LaLuAl2O6 (R32)
functional: LDA
me*: 1.62 m₀

Cs2NaScF6 (Fm-3m)
functional: LDA
crystallographic density Dx: 4.696 g/cc
average nearest-neighbor distance ⟨dNN⟩: 2.242 Å
a-axis lattice constant: 8.587 Å
mean bond length between the Sc site and its 6 nearest neighbours: 2.007 Å
experimental value: a = 8.853 Å (cubic, perovskite-related)

Cd7SSe2Te4 (Cm)
functional: PBE0
calculated minimum direct energy gap: 1.790 eV

Ge₆SSe₃Te₂ (Cm, monoclinic)
functional: r2SCAN
min. optical phonon freq. at Γ (imag. as negative): 35.47 cm-1

NbN (Fm-3m, cubic)
functional: PBE
average volume per atom: 11 Å^3/atom
experimental value: volume 10.57 Å³/atom (diffraction)

In3PAsN (Pm)
functional: PW91
average volume per atom: 24 Å^3/atom

ordered Hf₀.₅Ti₀.₅O₂ (Pc, monoclinic), uniaxial strain ∥ [100]: -1%
functional: MACE-MPA-0+D3(BJ) (machine-learned potential)
average volume per atom: 11 Å^3/atom

ScRuCd₂ (Fm-3m, cubic)
functional: revPBE
average volume per atom: 19 Å^3/atom

InAlPSb (R3m), -1% biaxial strain in the (0001) plane
functional: LDA
strain energy per atom: 2.279 meV/atom
mean in-plane stress σ∥ (positive = tensile): -1.391 GPa

Pb₃HfTi₂O₉ (Cmmm, orthorhombic)
functional: PBEsol
calculated band gap: 2.0 eV

ordered Ta₀.₅Nb₀.₅P (Pc, monoclinic), (001) in-plane biaxial strain of -1%
functional: PET-OMat-S+D3(BJ) (machine-learned potential)
average volume per atom: 15 Å^3/atom

NaBiZr₂O₆ (Fm-3m, cubic)
functional: MACE-MPA-0 (machine-learned potential)
bulk modulus B: 162 GPa

BiSbSeTe2 (R3m)
functional: LDA
enthalpy of formation: -0.2 eV/atom

HfSnS₄ (C2/m, monoclinic)
functional: PBE+D3(BJ)
crystallographic density Dx: 5.287 g/cc
average nearest-neighbor distance ⟨dNN⟩: 2.549 Å
a-axis lattice constant: 13.11 Å
lattice parameter b: 3.624 Å
c: 6.358 Å
interaxial angle β in the conventional cell: 117.8 °

ordered CuInS₁.₅Se₀.₅ (C2, monoclinic), uniaxial strain ∥ [010]: +0.5%
functional: r2SCANh+D4
calculated minimum direct energy gap: 0.928 eV
experimental value: CuInS1.5Se0.5 (alloy, I-42d): band gap 1.3 eV (film, spray pyrolysis)

ordered InP₀.₂As₀.₈ (I-4, tetragonal)
functional: GFN1-xTB (tight binding)
bulk modulus B: 55 GPa

NaMgAs (P4/nmm, tetragonal), uniaxial strain ∥ [100]: -1.5%
functional: LDA
average volume per atom: 22 Å^3/atom
experimental value: unstrained NaMgAs (P4/nmm): volume 23.26 Å³/atom (diffraction)

RbO₃Cl (R3m, rhombohedral), uniaxial strain ∥ [1-100]: +1.6%
functional: GW (G0W0 from PBE)
calculated band gap: 8.5 eV

KLaHf₂O₆ (I-42m, tetragonal)
functional: PBEsol
remark: doubtful
me*: 1.71 m₀

ordered Si₀.₅Sn₀.₅ (Pmma, orthorhombic)
functional: r2SCAN
average volume per atom: 27 Å^3/atom

Li₂HfTeO₆ (R3, rhombohedral)
functional: PBEsol
average volume per atom: 11 Å^3/atom

L12 ScAl₃ (Pm-3m, cubic)
functional: PBE
remark: doubtful
mean magnitude of the group velocity on the Fermi surface: 7.211 10⁵ m/s

ZrN (P6₃/mmc, hexagonal)
functional: LDA
DOS near EF (about ±0.2 eV): 0.372 states/eV per atom

InGa3As2Sb2 (P3m1), +1.6% biaxial strain in the (0001) plane
functional: PW91
average volume per atom: 29 Å^3/atom

TaSi2C3 (P3m1)
functional: r2SCAN+SOC
DOS near EF (about ±0.2 eV): 0.314 states/eV per atom

K₂AuAs (Cmcm, orthorhombic), (001) in-plane biaxial strain of +2%
functional: PBEsol
remark: doubtful
ε∞ (isotropic average): 7.904
long-wavelength index of refraction (isotropic average): 2.811

Al₄N₃F₃ (C2, monoclinic)
functional: PBE
a-axis lattice constant: 9.478 Å
lattice parameter b: 4.636 Å
c: 5.262 Å
crystallographic density Dx: 3.442 g/cc
average nearest-neighbor distance ⟨dNN⟩: 1.886 Å
interaxial angle β in the conventional cell: 120.3 °

ZrTaSnSe₆ (P3m1, trigonal), 4 GPa
functional: PBE+D3(BJ)
average volume per atom: 22 Å^3/atom

CrSBr, nanosheet, uniaxially strained in-plane by +2.4%, normal to a shortest lattice vector, remaining dimensions unchanged
functional: WC
maximum local spin moment: 3.266 Bohr magnetons

ordered Zr₀.₂₅Ti₀.₇₅Si (Pm, monoclinic), +1% (001) biaxial strain, out-of-plane dimension fixed
functional: r2SCAN
average nearest-neighbor distance ⟨dNN⟩: 2.525 Å
shortest center-to-vertex distance in the Ti coordination polyhedron: 2.583 Å
distance from titanium to the furthest atom in its first coordination sphere: 2.858 Å

Sn2PbSiO8 (P2)
functional: r2SCAN
enthalpy of formation: -1.8 eV/atom

ordered Al₀.₇₅In₀.₂₅N (R-3m, rhombohedral), 20 GPa
functional: PBEsol
calculated minimum direct energy gap: 3.749 eV